compound	symmetry	theory	formation energy [eV per atom]	experimental value
Sr$_{2}$Rh$_{3}$Ir$_{2}$B$_{4}$	Fmmm, no. 69	GGA-PBEsol	-0.56	-
WMoS$_{4}$	P$\bar{6}$m2, no. 187	r2SCAN+D4	-0.96	-
BaBiPo8	R-3m	r2SCAN+rVV10	-0.30	-
VO(AsO$_{4}$)	Pnma, no. 62	r²SCAN	-1.86	-
Y$_{4}$MgRh$_{6}$Ge$_{6}$	Im$\bar{3}$m, no. 229	r²SCAN	-0.96	-
BaPt	P6$_{3}$/mmc, no. 194	r²SCAN	-0.76	-
Ca$_{3}$(PO$_{4}$)$_{2}$	R$\bar{3}$, no. 148	r²SCAN	-3.12	Ca3(PO4)2 (β (low-temperature form), R3c): formation enthalpy -984.9 kcal/mol (298 K)
Ba$_{8}$Ti$_{3}$SiS$_{16}$	Cm, no. 8	r²SCAN	-2.07	-
stibnite Sb$_{2}$S$_{3}$	-	r2SCAN+rVV10	-0.32	formation enthalpy -36 kcal/mol (298 K)
KNbMoO$_{6}$	Cc, no. 9	r²SCAN	-2.49	-
CaAgVO$_{4}$	Cmcm, no. 63	r²SCAN	-2.41	-
Sc2(CN2)3	C2/m	r2SCAN+rVV10	-0.89	-
Y$_{2}$Ga$_{2}$I	P6$_{3}$/mmc, no. 194	r2SCAN+rVV10	-0.95	-
CsCo$_{4}$P$_{3}$	P4mm, no. 99	GGA-PBEsol	-0.62	-
Li$_{2}$TaNbO$_{6}$	R3, no. 146	r²SCAN	-2.83	-
Sn$_{2}$IF$_{3}$	Cmcm, no. 63	r2SCAN+rVV10	-1.98	-
Li$_{2}$BC	R$\bar{3}$m, no. 166	r²SCAN	-0.32	-
LiCa$_{2}$Pt$_{2}$	Immm, no. 71	GGA-PBEsol	-0.78	-
ThPa$_{3}$Co$_{4}$Sn$_{4}$	P$\bar{4}$m2, no. 115	r²SCAN	-0.39	-
KAlPo$_{2}$	I4/mcm, no. 140	r2SCAN+rVV10	-0.72	-
LiRh	P$\bar{6}$m2, no. 187	r²SCAN	-0.17	-
Li$_{2}$CoRhO$_{4}$	R$\bar{3}$m, no. 166	r2SCAN+rVV10	-1.59	-
SrIr$_{3}$Ge$_{2}$	P6/mmm, no. 191	r²SCAN	-0.56	-
Ba2IrNbO6	P4/mmm	r²SCAN	-2.53	-
La$_{6}$LuGa	Fm$\bar{3}$m, no. 225	GGA-PBEsol	-0.11	-
InHfCl$_{4}$F	C2/m, no. 12	r2SCAN+rVV10	-2.20	-
PaS	Fm$\bar{3}$m, no. 225	GGA-PBEsol	-1.70	-
pyrite-type OsS$_{2}$	Pa$\bar{3}$, no. 205	HSE06	-0.54	formation enthalpy -147 kJ/mol
hollandite TiO$_{2}$	-	r2SCAN+rVV10	-3.30	TiO2 (phase not stated): formation enthalpy -939.7 kJ/mol (298.15 K)
CaCo2PtO6	C2/m	r²SCAN	-1.55	-
CsAuS	Cmcm, no. 63	r²SCAN	-0.91	-
PtAuSbTe3	P3m1	r2SCAN+D4	-0.23	-